Calculated properties

DFT (LDA) predicts that the As<sub>C</sub> defect (site 3 of 5) in Si<sub>6</sub>C<sub>5</sub>Ge (space group Cm, No. 8) (1 out of 15) has a DOS near E<sub>F</sub> (about ±0.4 eV) of 0.155 states/eV per atom.
DFT-PBEsol gives the TiNbC<sub>2</sub>(10-10) surface (space group R-3m, No. 166) (t<sub>film</sub> = 5.4 Å) a surface energy per unit area of 4.03 J m⁻².
Stillinger-Weber (force field) predicts that zinc-blende HgSe (space group F-43m) has an average volume per atom of 28.1 Å^3/atom. Experiment gives it a volume of 28.15 Å³/atom (diffraction).
DFT-PBE gives GaAl<sub>4</sub>N<sub>5</sub> (space group C2/m, No. 12) (remark: doubtful) a harmonic mean of the directional hole effective masses of 0.752 m₀.
DFT-PBEsol predicts that the (001) surface of ReSTe (space group F-43m) (15.1 Å film) has a mean nearest-neighbour distance of 2.461 angstrom, an extent of the slab's atomic coordinates along the surface normal of 13.19 angstrom and a minimum nearest-neighbour distance of 2.269 angstrom.
AM05 predicts that B2 ScCu (space group Pm-3m) has an average volume per atom of 16.7 Å^3/atom. In experiments on it, the volume is 17.26 Å³/atom (diffraction).
DFT-PBEsol gives the C<sub>N</sub> defect in rock salt AlN (C doping level: 6.25%) (remark: doubtful) a net μ<sub>spin</sub> per cell of 0.341 μB and a max. atomic spin moment m<sub>s</sub> of 0.066 μB.
r2SCAN+rVV10 predicts that LaY2Se3 (space group Immm) (remark: doubtful: it includes the strain energy of another functional's geometry) has a ΔE<sub>f</sub> of -2.11 eV per atom.
DFT-PBE predicts that Zn<sub>2</sub>SSe (space group Pmc2<sub>1</sub>, No. 26) has a ΔE<sub>f</sub> of -0.75 eV per atom.
DFT (LDA) predicts that a two-dimensional structure of Al<sub>2</sub>TeSe (space group R3m, No. 160) (2L) (remark: doubtful) has an E<sub>vac</sub> − E<sub>CBM</sub> of 4.04 eV.
DFT-PBEsol gives a film, in (110) orientation, of AlSb (≈13 Å thick, Sb → P substitution at the outermost Sb sites) an E<sub>vac</sub> − E<sub>CBM</sub> of 4.42 eV.
PET-OMat-S+D3(BJ) (machine-learned potential) gives the Se<sub>I</sub> defect in KIF<sub>4</sub> (space group Fmmm, No. 69) (1 out of 4) an energy of substitution of 0.54 eV.
r2SCAN+D3(BJ) predicts that Hf<sub>3</sub>ZrTe<sub>3</sub>S<sub>2</sub>Se<sub>3</sub> (space group Cm, No. 8) has a mixing energy relative to Hf<sub>3</sub>ZrS<sub>5</sub>Se<sub>3</sub> and Hf<sub>3</sub>ZrTe<sub>5</sub>Se<sub>3</sub> in the Cm structure of 4.958 meV per atom.
DFT (LDA) predicts that Hg2PBr (space group R3m) has a DOS near E<sub>F</sub> (about ±0.2 eV) of 0.142 states/eV per atom.
DFT (LDA) predicts that Bi<sub>4</sub>Te<sub>3</sub>Se<sub>3</sub> (space group R-3m, No. 166) has a G<sub>H</sub> of 26.46 GPa, an isotropic Young's modulus in the Voigt–Reuss–Hill (VRH) scheme of 66.96 GPa, a c<sub>11</sub> of 91.34 GPa, a c<sub>12</sub> of 26.14 GPa, a c<sub>13</sub> of 35.03 GPa and a c<sub>33</sub> of 58.93 GPa.
LAK gives Sr<sub>2</sub>Sb<sub>2</sub>BiP (space group Imma, No. 74) (remark: doubtful: it includes the strain energy of another functional's geometry) a ΔE<sub>f</sub> of -0.56 eV per atom.
SCAN gives the rock salt KF(001) surface (t<sub>film</sub> = 15.9 Å) (remark: doubtful: it includes the strain energy of another functional's geometry) a surface energy per unit area of 0.24 J m⁻².
PET-OMAD-S (machine-learned potential) predicts that the rock salt MgS(110) surface (t<sub>film</sub> = 7.3 Å) has a surface energy per unit area of 0.93 J m⁻².
DFT-PBE gives InGaS<sub>3</sub> (space group Cm, No. 8) an average volume per atom of 25.2 Å^3/atom.
DFT-PBE predicts that the (100) surface of HfO2 (space group Pca21) (10.6 Å film) has an E<sub>vac</sub> − E<sub>CBM</sub> of 2.87 eV. As measured, HfO2 (phase not stated) has an electron affinity of 2.7 eV.
optB88-vdW predicts that a two-dimensional structure of InSe (space group R3m, No. 160) (1L) has an E<sub>vac</sub> − E<sub>CBM</sub> of 4.65 eV. In the lab, InSe (layered, R3m) shows an electron affinity of 4.45 eV (few layers).
PBE+D3(BJ) predicts that CdZnO<sub>2</sub> (space group Pmmm, No. 47) has a calculated band-gap energy of 0.00 eV.
DFT-PBE gives the Sn<sub>2</sub>CSi(11-20) surface (space group P3m1, No. 156) (t<sub>film</sub> = 3.9 Å) a calculated direct gap E<sub>g</sub>,dir of 0.409 eV.
hybrid DFT (HSE06) predicts that Cd2Zn3Se3Te2 (space group Cm) has a calculated width of the largest electronic gap close to E<sub>F</sub> of 0.949 eV and a calculated energy of the lowest unoccupied state relative to the highest occupied state of 0.949 eV.
SevenNet-l3i5 (machine-learned potential) predicts that the (11-20) surface of Ga2AlAs3 (space group P3m1) (4.1 Å film) has a surface energy per unit area of 0.50 J m⁻².
PBE+D3(BJ) predicts that a two-dimensional structure of Hf<sub>3</sub>ZrS<sub>8</sub> (space group C2/m, No. 12) (1L) has a mean nearest-neighbour distance of 2.547 angstrom, a thickness d from the bottommost to the topmost atom of 2.923 angstrom, an a-axis length of 3.628 angstrom and a unit cell dimension b of 12.55 angstrom.
DFT-PBEsol predicts that the LaSbTe(100) surface (space group P4/nmm, No. 129) (t<sub>film</sub> = 6.5 Å) has a mean nearest-neighbour distance of 3.109 angstrom, an extent of the slab's atomic coordinates along the surface normal of 4.397 angstrom and a minimum nearest-neighbour distance of 3.049 angstrom.
DFT-PBE gives the Ge<sub>In</sub> defect (site 1 of 2) in AgCuIn<sub>2</sub>Te<sub>4</sub> (space group I-4, No. 82) (1 out of 8) (remark: doubtful) a net μ<sub>spin</sub> per cell of 0.494 μB and a max. atomic spin moment m<sub>s</sub> of 0.042 μB.
DFT (r2SCAN) gives Ga<sub>5</sub>As<sub>4</sub>Sb (space group Cm, No. 8) a calculated width of the largest electronic gap close to E<sub>F</sub> of 0.643 eV and a calculated energy of the lowest unoccupied state relative to the highest occupied state of 0.643 eV.
DFT (LDA) predicts that cubic TaC (remark: doubtful) has a DOS near E<sub>F</sub> (about ±0.4 eV) of 0.298 states/eV per atom.
GFN1-xTB (tight binding) gives Ga2Al5PAs6 (space group Cm) a B<sub>0</sub> of 64 GPa.
HSE06@PBE predicts that a sheet of WSSe (space group P-3m1) (2 layers) (remark: doubtful) has a VBM depth below vacuum of 4.50 eV.